Calculations on SrMg₃Pd₂ [#191] with DFT (PBEsol) yield a C33 of 113.9 GPa, a C44 of 34.50 GPa, a direction-averaged Drude plasma frequency of 5.419 eV, a basal-plane Drude plasma energy ħω_p of 4.571 eV, a free-carrier plasma energy in the c direction of 6.805 eV and a direction-averaged ρλ of 13.56 10⁻¹⁶ Ω m².

With r2SCAN0, we obtain for ZnCdSn₂P₂As₂ [#5] (+2% axial strain in the [001] direction) a theoretical smallest direct gap of 1.615 eV.

With HSE06 hybrid DFT, we obtain for ordered Cd₀.₆Hg₀.₄Te [#160] an atomic volume of 35.3 Å³/atom.

Calculations on Al2B3P4Sb [R3m] with PET-OMAD-S (machine-learned potential) yield a formation energy from the elements of -0.11 eV/atom.

Measurements on HfO2 (P21/c) at ambient pressure find a shear modulus of 109.2 GPa (powder, sonic resonance at room temperature) and a Young's modulus of 283.6 GPa (powder, sonic resonance at room temperature). Measurements on HfO2 (phase not stated) at ambient pressure find a Poisson's ratio of 0.25 (bulk value). With r2SCAN meta-GGA, we obtain for monoclinic HfO2 [P21/c] (at 4 GPa) a VRH shear modulus G of 111.0 GPa, a Young's modulus E in the Hill approximation of 280.9 GPa, a polycrystalline Poisson's ratio ν (Hill average) of 0.265, a polycrystalline P-wave velocity of 5.763 km/s and a transverse wave speed cT in a polycrystalline solid of 3.258 km/s.

Calculations on HfTaWMo [#6] with DFT-LDA yield an atomic volume of 16.7 Å³/atom.

When Ca4Al6O13 (I-43m) is measured, the volume is 15.12 Å³/atom (diffraction). With HSE06 hybrid DFT, we obtain for Ca₄Al₆O₁₃ [#217] an atomic volume of 14.8 Å³/atom.

Calculations on La₂W₄Si₃GeC₂ [#107] with DFT (PBEsol) yield an average DOS within approximately ±0.4 eV of the Fermi level of 0.445 states/eV per atom, a VRH shear modulus G of 118.5 GPa, a Young's modulus E in the Hill approximation of 294.1 GPa, a highest Γ-point phonon frequency of the simulation cell of 751.7 cm-1, a mixing energy relative to LaW₂Si₂C and LaW₂Ge₂C in the P4/mmm structure of -2.152 meV/atom and a polycrystalline Poisson's ratio ν (Hill average) of 0.240.

With r2SCANh, we obtain for ordered Ge₀.₅Si₀.₅C [#187] a theoretical smallest direct gap of 2.471 eV.

Calculations on ordered ZnS₀.₈Te₀.₂ [#156] with GW (G0W0@r2SCAN) yield a theoretical bandgap energy of 1.45 eV.

Experiment gives unstrained IrO2 (rutile, P42/mnm) a band gap of 0 eV (metallic, no gap). With HSE06 hybrid DFT, we obtain for IrO2 [P42/mnm] (+1% uniaxial strain along [100]) a theoretical bandgap energy of 0.00 eV.

Measurements on unstrained Ni0.75Mn0.25 (Pm-3m) find a saturation moment per atom of 1.02 μB (atomically ordered). With DFT-LDA, we obtain for L12 MnNi₃ (-2% axial strain in the [110] direction) a net magnetic moment μ of 1.21 Bohr magnetons per atom.

Calculations on L10 VIr [P4/mmm] (+1.8% shear strain between [110] and [001]) with DFT (PBEsol) yield a lowest optical-branch frequency at the BZ center (negative for an imaginary mode) of 176.7 cm-1.

Calculations on ZnSeF [C2] (+2.4% biaxial strain in the (001) plane) with HSE06 hybrid DFT yield an atomic volume of 23.7 Å³/atom.

Calculations on Na₃SbSe₄ [#121] with r2SCAN meta-GGA yield a lattice parameter a of 6.643 Å, a crystallographic density Dx of 3.204 g/cc and an average distance from each atom to its closest neighbor of 2.638 Å.

Calculations on ordered InP₀.₆Sb₀.₄ [#44] with PET-OMAD-S (machine-learned potential) yield a Debye temperature ΘD from the average sound velocity of 232.0 K.